DFT results

We ran DFT-PBE on Mo3Ni2RuSi3 (P3m1, no. 156) and found that its calculated energy band gap is 0.00 eV. When Se5Te (C2, no. 5) is calculated with DFT-PBE, the calculated energy band gap is 0.79 eV. We ran r2SCAN+rVV10 on BiIn5Sb4 (Cm, no. 8) and found that its calculated energy band gap is 0.00 eV. When NiRu (R-3m, no. 166) ((0001)-plane biaxial strain: +1%) is calculated with DFT-PBEsol, the calculated energy band gap is 0.00 eV. We ran DFT (LDA) on SeTeTi (P-3m1, no. 164) and found that its calculated energy band gap is 0.00 eV. We ran DFT-PBEsol on GeRb2S3 (C2/m, no. 12) ((100)-plane biaxial strain: -0.5%) and found that its calculated energy band gap is 2.17 eV. When AlGa3InSb5 (Pm, no. 6) (under uniaxial strain of +3% in the [001] direction) is calculated with DFT-PBEsol, the calculated energy band gap is 0.00 eV. We ran DFT-HSE06 on As2B2InP (P3m1, no. 156) (at the lattice parameters of GaB2PAs2) and found that its calculated energy band gap is 0.44 eV. We ran DFT-PBE on GeSb4Se8Sn (Cm, no. 8) and found that its calculated energy band gap is 0.19 eV. We ran DFT-r2SCAN on CoNiPt2Si4 (Pm, no. 6) (3 GPa) and found that its calculated energy band gap is 0.00 eV. We ran DFT-PBE on CdPb2SeTe2 (I4mm, no. 107) ((001)-plane biaxial strain: +3%) and found that its calculated energy band gap is 0.00 eV. We ran DFT-PBEsol on AgZn2GaO4 (P2/m) (at 2 GPa) and found that its calculated energy band gap is 0.71 eV. We ran r2SCAN+rVV10 on Ba2O6TiZr (P4mm, no. 99) ((110) in-plane biaxial strain of -3%, no out-of-plane cell relaxation) and found that its calculated energy band gap is 2.95 eV. In the lab, unstrained Ba2O6TiZr (alloy, Pm-3m) shows a band gap of 3.3 eV (diffuse reflectance). We ran DFT-PBEsol on AgBi2In (P-6m2, no. 187) and found that its calculated energy band gap is 0.00 eV. When half-Heusler BiCoHf is calculated with GW (G0W0 from PBE), the calculated energy band gap is 1.04 eV. We ran SCAN on Ge4NiPdPt2 (Pm, no. 6) (6 GPa) and found that its calculated energy band gap is 0.00 eV. When Ge2PbSnTe5 (P3m1, no. 156) ((0001)-plane biaxial strain: +1%) is calculated with DFT-PBE, the calculated energy band gap is 0.00 eV. When BrIO6Rb2 (Cm, no. 8) is calculated with HSE06@PBE, the calculated energy band gap is 4.07 eV. When PbSrTi2O6 (P4mm) (on the lattice of BaSrTi2O6) is calculated with DFT (LDA), the calculated energy band gap is 1.81 eV. In the lab, Pb0.5Sr0.5TiO3 (alloy) shows an optical gap of 3.55 eV (film). When B2AlP2Sb (P3m1) is calculated with DFT-PBE, the calculated energy band gap is 0.55 eV. When rhombohedral potassium metaniobate (R3m, no. 160) (under uniaxial strain of +2% in the [11-20] direction) is calculated with GW (G0W0 from LDA), the calculated energy band gap is 3.51 eV. When Al2BaO6Sn (Imm2, no. 44) is calculated with DFT-PBE, the calculated energy band gap is 0.98 eV. We ran PBE+D3(BJ) on ordered Cd0.5Zn0.5O (R3m, no. 160) ((11-20)-plane biaxial strain: +0.5%) and found that its calculated energy band gap is 0.00 eV. We ran DFT-PBE on Sr2RuNbO6 (I4/m) (+2.25% biaxial strain in the (001) plane) and found that its calculated energy band gap is 0.00 eV. When tungstia (Cmcm, no. 63) is calculated with HSE06@PBE, the calculated energy band gap is 3.14 eV. In the lab, WO3 (monoclinic, P21/c) shows a band gap of 2.8 eV. We ran WC on SnBiF (P-6m2) (on the lattice of SnSbF) and found that its calculated energy band gap is 0.00 eV. When a two-dimensional (2D) nanosheet of ordered W0.5Mo0.5S2 (biaxial in-plane strain ε = -2%) is calculated with HSE06@PBE, the calculated energy band gap is 2.33 eV. We ran B3LYP on O6Se2Sn (Pa-3, no. 205) and found that its calculated energy band gap is 4.50 eV. When a sheet of ZrS2 (+1.5% uniaxial strain along a shortest lattice vector, other dimensions held) is calculated with DFT (LDA), the calculated energy band gap is 1.00 eV. When SnGeSi6 (R3m) is calculated with B3PW91, the calculated energy band gap is 1.23 eV. We ran HSE06@PBE on BaHfO6PbZr (Pmmm, no. 47) and found that its calculated energy band gap is 4.65 eV. We ran WC on Ag2AuPd3 (Amm2, no. 38) and found that its calculated energy band gap is 0.00 eV.